Computed values

Compound & Space group & Case & lab value & Functional & Atomic volume [A^3/atom] \\
\hline
B2 RuAl & Pm-3m & -0.75% biaxial strain in the (111) plane & unstrained RuAl (Pm-3m): volume 13.39 Å³/atom (diffraction) & DFT-PBE & 13 \\
tetragonal magnesium difluoride & - & +1% [001] uniaxial strain & unstrained MgF2 (P42/mnm): volume 10.73 Å³/atom (diffraction) & PET-MAD-S 1.6 (machine-learned potential) & 11 \\